Computed values

formula  symmetry  method  remark  result  experiment
InCl3  C2/m  PBE0  -  volume per atom 31.3 Å3/atom  -
beta-brass (CuZn)  Pm-3m  PBE+D3  -  stiffness matrix element C33 144 GPa; stiffness matrix element C44 102 GPa; stiffness matrix element C66 102 GPa  C44 82.4 GPa (298 K, adiabatic)
alpha-SbO2  -  r2SCANh  -  unit cell dimension a 5.436 Å; unit-cell edge length b 4.823 Å; unit-cell edge length c 11.815 Å  a = 5.444, b = 4.809, c = 11.769 Å (cervantite (orthorhombic), 300 K, powder XRD full-profile refinement, on the paper's own axes)
c-BN  -  optB86b-vdW  -  modulus of elasticity in shear (isotropic) 382 GPa; isotropic Young's modulus 856 GPa; ν_iso 0.119; stiffness matrix element C11 780 GPa; stiffness matrix element C12 172 GPa; stiffness matrix element C13 172 GPa  shear modulus 410 GPa (zincblende, ceramic, resonance ultrasound spectroscopy with micromechanics correction), Young's modulus 850 GPa (cubic, polycrystal, bulk, 100 nm indent depth, nanoindentation), Poisson's ratio 0.12 (single crystal, dense-aggregate value from single-crystal elastic constants), C11 820 GPa (cubic (c-BN)), C12 190 GPa (cubic (c-BN))
CsCl-type LaAg  Pm-3m, #221  optB88-vdW  -  modulus of elasticity in shear (isotropic) 15.6 GPa; isotropic Young's modulus 42.7 GPa; ν_iso 0.371; stiffness matrix element C11 67.1 GPa; stiffness matrix element C12 49.1 GPa; stiffness matrix element C13 49.1 GPa  C11 60.3 GPa (270 K, elastic constant measurement), C12 43.2 GPa (270 K, elastic constant measurement)
rock-salt RbF  -  MS2  -  bulk modulus 29 GPa  bulk modulus 26.2 GPa (NaCl structure, 298 K, adiabatic)
cubic BaSnO3  -  LAK  -  bulk modulus 156 GPa  bulk modulus 146 GPa (cubic, ceramic)
orthorhombic PtSi  -  B3LYP  -  unit cell dimension a 5.789 Å; unit-cell edge length b 3.625 Å; unit-cell edge length c 6.029 Å  a = 5.577 Å (diffraction, on the paper's own axes)
tetragonal TlGaTe2  I4/mcm, #140  SCAN  -  formation enthalpy -0.37 eV per atom  -
Ni3S2  R32  BLYP  -  formation enthalpy -0.32 eV per atom  formation enthalpy -216 kJ/mol (give or take 0.017, at 298 K, by oxide-melt solution calorimetry)
orthorhombic BaHgS2  Pmc2_1, #26  RPBE  -  formation enthalpy -1.08 eV per atom  -
tetragonal BaMn2P2  I4/mmm, #139  BEEF-vdW  -  formation enthalpy -0.86 eV per atom  -
NaOsO3  Pnma  r2SCAN  -  cohesive energy 4.98 eV per atom  -
wurtzite MgTe  P6_3mc, #186  HSE06  -  volume per atom 33.8 Å3/atom  volume 33.00 Å³/atom (diffraction)
orthorhombic LiCuVO4  Imma, #74  r2SCAN+U, with HSE06's ε∞  -  static dielectric constant ε0 12.0  static permittivity 7.4 (single crystal, along a, 2 K, linear background of quasi-static polarisation loops)
tetragonal Ag3CuS2  I4_1/amd, #141  LDA  -  formation enthalpy -0.03 eV per atom  -
zinc-blende AlP  F-43m  HSE06  -  formation enthalpy -0.74 eV per atom  formation enthalpy -164.4 kJ/mol (zincblende, 298.15 K)
CdI2-type VCl2  -  r2SCAN  -  volume per atom 22.5 Å3/atom  -
hexagonal YGa2  P6/mmm, #191  LAK  -  formation enthalpy -0.71 eV per atom  formation enthalpy -204.3 kJ/mol (powder, high-temperature direct synthesis calorimetry)
A15 V3Ga  -  optB86b-vdW  -  spin moment of vanadium 0.00 μ_B  -
orthorhombic BiNbO4  -  r2SCAN+D3  -  volume per atom 13.8 Å3/atom  volume 13.83 Å³/atom (diffraction)
SeCl4  C2/c  BEEF-vdW  -  formation enthalpy -0.47 eV per atom  formation enthalpy -183.3 kJ/mol, or -0.38 eV/atom (298 K)
tetragonal BaLa2ZnO5  I4/mcm, #140  HSE06  -  unit cell dimension a 6.892 Å; unit-cell edge length c 11.591 Å  a = 6.91, c = 11.598 Å (diffraction)
trigonal Mn2ZnAs2  P-3m1, #164  r2SCAN+D4  in its own antiferromagnetic order  magnetic moment 0.00 μ_B/atom  -
hambergite (Be2(BO3)(OH))  -  PBE0  -  volume per atom 8.3 Å3/atom  volume 8.27 Å³/atom (diffraction)
monoclinic ZnWO4  -  vdW-DF2, Reuss's bound, as under hydrostatic pressure  -  bulk modulus 116 GPa  bulk modulus 153 GPa (ultrasonic velocities)
cubic UO2  Fm-3m, #225  PBEsol  -  volume per atom 12.8 Å3/atom  volume 13.63 Å³/atom (diffraction)
D022 TaAl3  -  vdW-DF3-opt2  -  unit cell dimension a 3.841 Å; unit-cell edge length c 8.533 Å  a = 5.433 Å (D0_22 type, larger face-centred cell)
rock-salt LiI  -  MS2  -  theoretical energy gap 4.83 eV  band gap 6.1 eV (NaCl structure)
rock-salt ZrN  -  vdW-DF-cx  -  stiffness matrix element C33 583 GPa; stiffness matrix element C44 119 GPa; stiffness matrix element C66 119 GPa  C44 138 GPa (295 K, neutron scattering)
cubic PbF2  -  RPBE  -  transverse optical phonon frequency at the Γ point 68.6 cm^-1  zone-centre TO phonon 102 cm⁻¹ (fluorite, 298 K)
monoclinic B2S3  -  revTPSS  it relaxed far from the starting structure  unit cell dimension a 6.520 Å; unit-cell edge length b 10.908 Å; unit-cell edge length c 18.996 Å; ∠(a, c) 83.12 deg  -